Q: What does HSE06+D3 give for corundum-type Mg4Ta2O9 (remark: without LO-TO splitting)?
A: The maximum zone-center phonon frequency (no LO-TO splitting) is 847 cm⁻¹.
As measured, Mg4Ta2O9 (P-3c1) has a highest zone-centre phonon of 823 cm⁻¹ (powder, 84 K, Raman scattering).

Task: estimate the HSEsol result for 2H-WSe2 (remark: without LO-TO splitting).
Answer: maximum zone-center phonon frequency (no LO-TO splitting) 324 cm⁻¹
In the lab, it shows a highest zone-centre phonon of 310 cm⁻¹ (resonant Raman scattering).